With GGA-PBEsol, we obtain for MgBe₄Au₃ in R3 (remark: doubtful: it includes the strain energy of another functional's geometry) a formation energy of -0.1 eV per atom.

With PBE+D3(BJ), we obtain for MgZnAsF in P3m1 an electron band mass of 0.23 mₑ.

With PET-MAD-S 1.6 (machine-learned potential), we obtain for W₃Mo₅ in P2/m a VRH shear modulus G of 102.0 GPa, a VRH-averaged elastic modulus E of 262.2 GPa, a ν (Hill average) of 0.286, a polycrystalline longitudinal sound velocity of 5.024 km/s, a transverse elastic wave velocity in the polycrystal of 2.751 km/s and a Debye temperature ΘD from the average sound velocity of 363.3 K.

Calculations on Ga₃P₂N in Cmc2₁ (uniaxial [001] strain of +2.4%) with GGA-PBEsol yield a maximum first-shell bond length around gallium of 2.033 Å and an average lateral strain of -0.385 %.

Calculations on half-Heusler ZrCoAs with PET-OMat-S (machine-learned potential) yield an incompressibility of 133 GPa.

With GGA-PBE, we obtain for CoAgCu3 in Imm2 an average volume per atom of 13 Å^3/atom.

Calculations on a nanosheet of Cd₅SnO₆ with SevenNet-l3i5 (machine-learned potential) yield an in-plane ⟨Y2D⟩ of 27.89 N/m.

Calculations on WMoSe₄ in P-6m2 (biaxially strained by -1.6% in the (0001) plane) with DFT-LDA yield an electron band mass of 0.42 mₑ.

With rev-vdW-DF2, we obtain for Ge₆O in P-31m a density of states N(E) averaged over approximately EF ± 0.2 eV of 0.502 states/eV per atom.

Calculations on TaNbCo6 in P-6m2 (+1.2% uniaxial strain along [0001]) with r²SCAN yield a density of states N(E) averaged over approximately EF ± 0.2 eV of 0.839 states/eV per atom, a strain-induced change in total energy of 1.987 meV atom⁻¹ and an axial stress under uniaxial loading (tensile positive) of 4.769 GPa.

With GGA-PBEsol, we obtain for Mg₂GeSiN₄ in Pc (uniaxial [100] strain of -1.6%) a hole eff. mass (directional harmonic avg.) of 1.481 mₑ, a strain-induced change in total energy of 2.283 meV atom⁻¹ and an axial stress under uniaxial loading (tensile positive) of -3.900 GPa.

With WC, we obtain for a sheet of HfSeTe (+3% biaxial strain in its plane) a valence band maximum below the vacuum level of 4.8 eV.

With GGA-PBEsol, we obtain for CsYCdSe₃ in Cmcm (under +3.6% shear between [010] and [001]) a hole eff. mass (directional harmonic avg.) of 0.445 mₑ, a strain-induced change in total energy of 0.925 meV atom⁻¹ and a shear stress τ of 0.273 GPa.

With GGA-PBEsol, we obtain for Sc₃Al₂InN₆ in C2/m (biaxially strained by +1.5% in the (001) plane) a strain-induced change in total energy of 6.348 meV atom⁻¹ and an average in-plane stress (σxx + σyy)/2 (tensile > 0) of 6.237 GPa.

With GGA-PBEsol, we obtain for Li3Ti2Ir3B in R3m an average volume per atom of 13 Å^3/atom.

Calculations on Al₃GaN₄ in P3m1 (under +1.5% shear between [1-100] and [0001]) with GGA-PBE yield a calculated smallest valence-to-conduction band gap at the same k-point of 3.120 eV. As measured, Al0.75Ga0.25N (alloy, wurtzite, P63mc) has a band gap of 5.25 eV (film, 300 K, deep-UV photoluminescence).

Calculations on HfZr2Ti2N5 in Immm (+1% biaxial strain in the (001) plane) with PET-OMat-S (machine-learned potential) yield a strain-induced change in total energy of 3.124 meV atom⁻¹ and an average in-plane stress (σxx + σyy)/2 (tensile > 0) of 4.447 GPa.

With PBE+D3(BJ), we obtain for La2Cl3I3 in Amm2 (+0.75% uniaxial strain along [100]) an average volume per atom of 32 Å^3/atom.

Calculations on zinc blende CdS in F-43m (uniaxial [111] strain of +2%) with MS2 yield a calculated smallest valence-to-conduction band gap at the same k-point of 1.380 eV. Experiment gives unstrained CdS (sphalerite, F-43m) a band gap of 2.42 eV (298 K).

Calculations on HfMoN in Pmn2₁ with GGA-PBEsol yield an average volume per atom of 13 Å^3/atom.

Calculations on TaSi5C6 in P3m1 (+3% biaxial strain in the (0001) plane) with r2SCAN+rVV10 yield a density of states N(E) averaged over approximately EF ± 0.4 eV of 0.145 states/eV per atom.

With GGA-PBEsol, we obtain for alpha-quartz SiO₂ in P3₁21 (biaxially strained by +1.2% in the (0001) plane) an out-of-plane strain normal to (0001) of -0.145 %.

Calculations on NiCu5 in C2/m (-2% biaxial strain in the (001) plane) with WC yield a density of states N(E) averaged over approximately EF ± 0.2 eV of 0.410 states/eV per atom.

Calculations on a nanosheet of LiBiBr₄ (ε_biax = +1% in plane) with GGA-PBE yield an electron band mass of 0.45 mₑ.